First-principles data

Experimentally, unstrained InP (F-43m) has a volume of 25.03 Å³/atom (diffraction). With PBEsol, we obtain for WZ indium phosphide (+0.8% uniaxial strain along [1-100]) a mean atomic volume of 25.5 Å^3/atom.
Calculations on Li2H6SeSO10 (P1) (+1.6% biaxial strain in the (010) plane, other dimensions held) with r2SCAN+D3(BJ)-ATM (remark: doubtful: this method may have relaxed the cell to another structure than the given one) yield a direction-averaged hole mass m$_{h}$ (harmonic mean) of 4.585 m_0, an E$_{strained}$ − E$_{unstrained}$ of 1.199 meV/atom and a half-trace of the in-plane stress tensor (compression negative) of 1.212 GPa.
Calculations on Ge1 Ru4 Si1 (P$\bar{6}$m2, hexagonal) with PBE yield a density of states within about 0.2 eV of the Fermi energy of 1.271 states/eV per atom, a spin polarization ratio near the Fermi energy of -35.72 % and a maximum atom-resolved spin moment of 0.635 μ_B.
With r2SCAN, we obtain for H1 I1 K1 Na1 (P4mm, tetragonal) a G$_{H}$ of 3.88 GPa, an E$_{VRH}$ of 10.60 GPa, an elastic tensor component C$_{11}$ of 29.03 GPa, an elastic tensor component C$_{12}$ of 5.96 GPa and an elastic tensor component C$_{13}$ of 5.33 GPa.
With PBEsol, we obtain for intermetallic MoRu$_{2}$Al (Fm$\bar{3}$m, cubic) a mean atomic volume of 13.9 Å^3/atom.
Calculations on Ge3 S1 Se1 Te1 (Cm, monoclinic) (+6.75% shear strain between [010] and [001]) with PET-MAD-S 1.6 (machine-learned potential) yield an E$_{strained}$ − E$_{unstrained}$ of 14.11 meV/atom and a shear stress σ$_{s}$ of 2.672 GPa.
Calculations on the rubidium lanthanum zirconium sulfide RbLaZr$_{2}$S$_{6}$ (P4/mmm, tetragonal) with PBE (remark: doubtful: the gap is so narrow that the bands may be inverted) yield a m$_{e}$* of 0.24 m_0.
Calculations on the calcium tin germanide CaSnGe$_{2}$ (P4/mmm, tetragonal) with AM05 yield a density of states within about 0.2 eV of the Fermi energy of 0.420 states/eV per atom.
With LDA, we obtain for S1 Se3 W2 (Pmm2, orthorhombic) (remark: doubtful: it includes the strain energy of another functional's geometry) an energy relative to the Pmn21 ordering of 0.719 meV/atom.
Calculations on the hafnium niobium titanium oxide HfNbTi$_{2}$O$_{8}$ (Pmmm, orthorhombic) (-1% biaxial strain in the (100) plane) with MACE-MPA-0 (machine-learned potential) yield an E$_{strained}$ − E$_{unstrained}$ of 2.021 meV/atom and a half-trace of the in-plane stress tensor (compression negative) of -2.814 GPa.
Calculations on Ba2 In1 O6 Sb1 (P4/mmm, tetragonal) with r2SCAN yield a mean atomic volume of 14.5 Å^3/atom.
With MACE-MPA-0 (machine-learned potential), we obtain for the barium strontium titanium oxide Ba$_{2}$SrTi$_{3}$O$_{9}$ (Amm2, orthorhombic) (-2.25% uniaxial strain along [100], other dimensions held) an E$_{strained}$ − E$_{unstrained}$ of 5.995 meV/atom and a σ (uniaxial, tension positive) of -6.755 GPa.
Calculations on Ba1 Cl2 F2 Sr1 (Imma, orthorhombic) with PBE+D3(BJ) yield a m$_{e}$* of 0.56 m_0.
Calculations on Ge5 N8 Si1 (I$\bar{4}$, tetragonal) (+2.4% biaxial strain in the (001) plane) with LDA yield a m$_{e}$* of 0.26 m_0.
Calculations on Ge2 Sc2 Te5 (P$\bar{3}$m1, trigonal) (at 6 GPa) with rev-vdW-DF2 yield a volume change of -10.92 %.
With LAK, we obtain for intermetallic PdAgCuBi (P3m1, trigonal) (remark: doubtful) a mean magnitude of the group velocity on the Fermi surface of 8.210 10⁵ m/s.
Calculations on LiAgIn2Se4 (I-4) with PBEsol yield a direction-averaged hole mass m$_{h}$ (harmonic mean) of 0.274 m_0, a G$_{H}$ of 13.64 GPa, an E$_{VRH}$ of 36.85 GPa, an elastic tensor component C$_{11}$ of 51.20 GPa and an elastic tensor component C$_{12}$ of 35.13 GPa.
With PET-MAD-S 1.6 (machine-learned potential), we obtain for the tantalum niobium carbide TaNbC$_{2}$ (R$\bar{3}$m, rhombohedral) (+3% biaxial strain in the (0001) plane) a mean atomic volume of 11.6 Å^3/atom.
When SrPbO3 (Pnma) is measured, the volume is 14.54 Å³/atom (diffraction). With SevenNet-0 (machine-learned potential), we obtain for strontium plumbate (Cmcm, orthorhombic) a mean atomic volume of 15.1 Å^3/atom.
Calculations on the niobium titanium oxide NbTi$_{3}$O$_{8}$ (C2/m, monoclinic) (-0.75% biaxial strain in the (001) plane) with PBE (remark: doubtful) yield a density of states within about 0.4 eV of the Fermi energy of 0.354 states/eV per atom and a spin polarization ratio near the Fermi energy of 18.24 %.
With PW91, we obtain for As2 Cl2 Cr1 Zn3 (Cmm2, orthorhombic) (+2.25% shear strain between [010] and [001]) a density of states within about 0.2 eV of the Fermi energy of 0.227 states/eV per atom, a spin polarization ratio near the Fermi energy of 95.82 % and a maximum atom-resolved spin moment of 3.695 μ_B.
With LDA, we obtain for the iron lead silicide Fe$_{4}$PbSi$_{3}$ (R3, rhombohedral) (on the lattice of Fe4GeSi3) a mean distance to the closest neighbouring atom of 2.236 Å and an average nearest-neighbor distance at the 13-coordinate Pb site of 2.587 Å.
In the lab, CO2 (Pa-3) shows a volume of 14.82 Å³/atom (150 K, diffraction). Calculations on α-cristobalite-like carbon dioxide with r2SCAN yield a mean atomic volume of 7.5 Å^3/atom.
With r2SCAN, we obtain for rock-salt BaSe (Fm-3m) a direction-averaged hole mass m$_{h}$ (harmonic mean) of 0.528 m_0.
Calculations on a two-dimensional crystal of S2 Sb2 Sn1 Te2 (+4% biaxial strain in its plane) with PET-OMAD-S (machine-learned potential) yield an E$_{strained}$ − E$_{unstrained}$ of 12.55 meV/atom and an average in-plane stress (tensile positive) of 2.431 N/m.
With LDA, we obtain for C5 N1 Nb8 (Cmmm, orthorhombic) (-1.5% biaxial strain in the (010) plane, other dimensions held) a density of states within about 0.4 eV of the Fermi energy of 0.411 states/eV per atom, an E$_{strained}$ − E$_{unstrained}$ of 13.60 meV/atom and a half-trace of the in-plane stress tensor (compression negative) of -12.06 GPa.
When SnO2 (rutile, P42/mnm) is measured, the highest zone-centre phonon is 779.5 cm⁻¹ (powder, 80 K, Raman spectroscopy). Calculations on fluorite-type tin dioxide with PBE (remark: without LO-TO splitting) yield a top zone-centre optical mode of 508 cm^-1.
Calculations on EuIn2SiGe (I4mm) with PBEsol yield a maximum atom-resolved spin moment of 6.558 μ_B.
With PET-OMat-S (machine-learned potential), we obtain for TiNi15Al4 (P4/mmm) (+1.5% biaxial strain in the (110) plane) an E$_{strained}$ − E$_{unstrained}$ of 5.526 meV/atom and a half-trace of the in-plane stress tensor (compression negative) of 5.160 GPa.
With PBEsol, we obtain for the tantalum vanadium nitride TaVN$_{2}$ (P$\bar{6}$, hexagonal) (at 1.5 GPa) a density of states within about 0.4 eV of the Fermi energy of 0.242 states/eV per atom.
Calculations on As1 Bi2 Ga3 (Imm2, orthorhombic) with PBEsol yield a mean atomic volume of 28.5 Å^3/atom.
With PBE+D3, we obtain for a two-dimensional crystal of copper monotelluride (+1.5% biaxial strain in its plane) a density of states within about 0.2 eV of the Fermi energy of 0.343 states/eV per atom.